PtGeSeTe [P4/mmm]
functional: PBEsol
V/N: 21 Å³ per atom

rhombohedral MoSTe [R3m], +1.2% biaxial strain parallel to (0001)
functional: PBE+D3(BJ)
V/N: 21 Å³ per atom

Al4Te2SeS [P3m1]
functional: r2SCAN+D4
V/N: 27 Å³ per atom

tetragonal ordered Ba0.5Sr0.5HfO3 [P4/mmm]
functional: PBE
V/N: 15 Å³ per atom

trigonal Bi2MnNb [P-3m1]
functional: PBE
V/N: 24 Å³ per atom

L12 La3In [Pm-3m]
functional: r2SCAN
V/N: 33 Å³ per atom
experiment: volume = 32.88 Å³/atom (diffraction)

4H-CSi [P63mc], +3% biaxial strain parallel to (0001)
functional: revPBE
V/N: 11 Å³ per atom
experiment: unstrained CSi (27-layer polytype, R3m): volume = 10.34 Å³/atom (diffraction)

orthorhombic CoNi2Si6 [Immm], at 2.5 gigapascals
functional: r2SCAN
V/N: 13 Å³ per atom

hexagonal C2MoSi [P63mc], +2% biaxial strain parallel to (0001)
functional: PBE
V/N: 12 Å³ per atom

B1 CV, +2% biaxial strain parallel to (001)
functional: r2SCAN
V/N: 9 Å³ per atom
experiment: unstrained CV (Fm-3m): volume = 9.14 Å³/atom (diffraction)

Hf2SnSiO8 [I-4m2], +1% biaxial strain in the (001) plane
functional: MACE-MPA-0 (machine-learned potential)
V/N: 12 Å³ per atom

TiSiN2O [Cc], -1.2% biaxial strain in the (001) plane
functional: MACE-MPA-0+D3(BJ) (machine-learned potential)
remark: doubtful: it relaxed to a cell whose proportions differ from the given one's by over 8%
V/N: 13 Å³ per atom

trigonal MgN2Sn [P3m1]
functional: PBEsol
V/N: 14 Å³ per atom

cubic FePbRu2 [Fm-3m]
functional: PBEsol
V/N: 15 Å³ per atom

monoclinic Hf2N6VZr3 [C2], +3% [010] uniaxial strain
functional: r2SCAN
V/N: 12 Å³ per atom

cubic IrNiSi [F-43m]
functional: MACE-MPA-0 (machine-learned potential)
V/N: 14 Å³ per atom

orthorhombic BiCuSeTe [Pmc21], +1% biaxial strain parallel to (100)
functional: PBE
V/N: 30 Å³ per atom

tetragonal Al5Au2 [I4/mmm], at 8 gigapascals
functional: PBE
V/N: 16 Å³ per atom

Pb4SnS3Te2 [I4mm]
functional: LDA
V/N: 28 Å³ per atom

trigonal AsGa3In3P5 [P3m1]
functional: PBE
V/N: 24 Å³ per atom

orthorhombic ordered PtGe0.5Si0.5 [Pmc21]
functional: PET-MAD-S 1.6 (machine-learned potential)
V/N: 16 Å³ per atom

MgLi2 [Fd-3m], +2% biaxial strain in the (001) plane
functional: LDA
V/N: 19 Å³ per atom

tetragonal O4V2Zn [I41/a]
functional: PBE+U
V/N: 11 Å³ per atom
experiment: O4V2Zn (Fd-3m): volume = 10.62 Å³/atom (diffraction)

tetragonal Ba2CaS6W [I4/m], -3% biaxial strain parallel to (001)
functional: PBE
V/N: 24 Å³ per atom

tetragonal LaO4Ta [P-4m2]
functional: PBE
V/N: 13 Å³ per atom
experiment: LaO4Ta (Cmc21): volume = 13.61 Å³/atom (diffraction)

tetragonal Ag2Cu4NiPt [P4/mmm], -1.2% biaxial strain parallel to (001)
functional: PBEsol
V/N: 13 Å³ per atom

rhombohedral AsNaSe2 [R-3m]
functional: PBEsol+D3(BJ)
V/N: 22 Å³ per atom
experiment: AsNaSe2 (Pc): volume = 25.47 Å³/atom (100 K, diffraction)

CsLaAl2Ge2 [Pmm2], -1.2% biaxial strain in the (001) plane
functional: PBE
V/N: 28 Å³ per atom

orthorhombic Ag3Au3In2 [Pmm2]
functional: PBEsol
V/N: 18 Å³ per atom

monoclinic ordered NbAs0.25P0.75 [C2], +1.6% biaxial strain parallel to (001)
functional: PBEsol
V/N: 16 Å³ per atom

trigonal ordered Hg0.5Cd0.5S0.75Se0.25 [P3m1], -1% biaxial strain parallel to (11-20)
functional: Stillinger-Weber (force field)
V/N: 25 Å³ per atom

Cu3Au-type Ni3Pt
functional: rSCAN
V/N: 12 Å³ per atom